Compound, Space group, Case, Method, Remark, Result, expt.
ordered Ba0.5Sr0.5Hf0.5Ti0.5O3, F-43m, ε_biax = -0.75% in the (001) plane, r2SCANh, -, calculated band gap 3.80 eV, -
RuPd2Ni3Si3, Amm2, -, WC, -, D(E) averaged from about 0.2 eV below to about 0.2 eV above E_F 0.470 states/eV per atom, -
Ta6Ni6C, Fd-3m, -, GGA-PBE, -, magnetic moment per atom 0.00 μ_B/atom, -
B20 CoGe, -, at p = 4 GPa, HSE, -, calculated band gap 0.00 eV, "CoGe (P213) at ambient pressure: band gap = 0 eV (metallic, no gap)"
Al2PAs, R3m, -0.5% biaxial strain in the (0001) plane, GW (G0W0@PBE), -, calculated E_g^dir 2.949 eV, -
In2ScAlO6, P4/mmm, -, HSE, -, calculated band gap 0.00 eV, -
Ca2ScTaO6, Pmm2, -, GGA-PBE, -, bulk modulus B 106 GPa, -
ordered Ba0.5Sr0.5TiO3, Pm, -, GGA-PBEsol, -, heat of formation -3.25 eV atom⁻¹, -
RhCo3, Pmm2, +1.5% [001] uniaxial strain, GGA-PBE, -, cell length a 2.585 Å; b-axis lattice constant 4.106 Å; unit cell dimension c 4.495 Å; theoretical density 9.734 g/cm^3; average distance from each atom to its closest neighbor 2.523 Å; shortest Co–neighbor distance in the first coordination shell 2.513 Å, -
rhombohedral KNbO3, -, -, HSE, -, calculated band gap 3.54 eV, -
Sn2Ge7Si3, P3m1, -, MACE-MPA-0 (machine-learned potential), -, heat of formation 0.06 eV atom⁻¹, -
TaN, P6_3mc, -, GGA-PBEsol, -, heat of formation -0.87 eV atom⁻¹, TaN (phase not stated): formation enthalpy = -58.2 kcal/mol (298 K)
LaCl3, P6_3/m, at the lattice parameters of LaBr3, GGA-PBE, -, average distance from each atom to its closest neighbor 3.002 Å; mean Cl-site bond distance (CN = 11) 3.464 Å, -
BaAl2ZrO6, R32, -, GGA-PBEsol, -, heat of formation -2.97 eV atom⁻¹, -
Hf3ReS4Se4, P3m1, at p = 4 GPa, LDA, -, D(E) averaged from about 0.4 eV below to about 0.4 eV above E_F 0.356 states/eV per atom; highest spin magnetic moment among all atomic sites 0.000 Bohr magnetons, -
Mg3H4O5, P-3m1, +2% uniaxial strain along [1-100], r2SCAN+rVV10, -, hole conductivity effective mass (directional harmonic mean) 1.323 m0, -
MnCr2O4, F-43m, -1% biaxial strain in the (001) plane, PBEsol+U, -, highest spin magnetic moment among all atomic sites 4.542 Bohr magnetons, -
ordered Cd0.5Zn0.5Te, P3m1, -, PBE+D3, without LO-TO splitting, ω_max(Γ) 182 cm^-1, -
Ti2AlN MAX phase, -, -, PET-MAD-S 1.6 (machine-learned potential), -, volume 13.2 Å3/atom, -
NiMo3, P2/m, -, GGA-PBEsol, without LO-TO splitting, ω_max(Γ) 249 cm^-1, -
NiAg2In, P3m1, at p = 6 GPa, GGA-PBEsol, -, D(E) averaged from about 0.2 eV below to about 0.2 eV above E_F 0.515 states/eV per atom; average Fermi velocity 5.576 10⁵ m/s, -
tetragonal BaNi2As2, I4/mmm, -, GGA-PBE, -, calculated band gap 0.00 eV, "band gap = 0 eV (metallic, no gap)"
ordered InP0.5As0.5, P-4m2, -, PET-OMAD-S+D3(BJ) (machine-learned potential), -, volume 26.0 Å3/atom, -
Cs2Sn4Cl5Br5, Cm, +2.4% uniaxial strain along [100], GGA-PBE, -, cell length a 12.36 Å; b-axis lattice constant 15.69 Å; unit cell dimension c 8.599 Å; theoretical density 3.740 g/cm^3; average distance from each atom to its closest neighbor 2.816 Å; shortest Cs–neighbor distance in the first coordination shell 3.700 Å, -
Sn2SiS4, P2_1/c, -, rev-vdW-DF2, -, cell length a 8.210 Å; b-axis lattice constant 8.249 Å; unit cell dimension c 11.16 Å; theoretical density 3.871 g/cm^3; average distance from each atom to its closest neighbor 2.303 Å; angle between the a and c axes of the conventional cell 116.6 degrees, "density = 3.869 g/cm³ (monoclinic, X-ray density)"
Nb4C3Si, P6_3/mmc, -2% [0001] uniaxial strain, GGA-PBEsol, doubtful, D(E) averaged from about 0.4 eV below to about 0.4 eV above E_F 0.379 states/eV per atom; ΔE vs. the undeformed cell 3.365 meV atom⁻¹, -
V2InC, P63/mmc, -, GGA-PBEsol, -, D(E) averaged from about 0.2 eV below to about 0.2 eV above E_F 0.620 states/eV per atom, -
AuCuSn2, P-3m1, -, GGA-PBE, -, D(E) averaged from about 0.4 eV below to about 0.4 eV above E_F 0.322 states/eV per atom, -
Co2Pd, P-3m1, -, LDA, -, magnetic moment per atom 1.21 μ_B/atom, -
ordered Hf0.25Zr0.75O2, Pmmm, at p = 3 GPa, r²SCAN, -, conduction-band effective mass 0.88 m0, -
Li2NbBiO6, R-3, -, GGA-PBE, -, calculated band gap 1.48 eV, -
WGeSi, Cmmm, ε_biax = +1.2% in the (001) plane, r²SCAN, -, calculated band gap 0.00 eV, -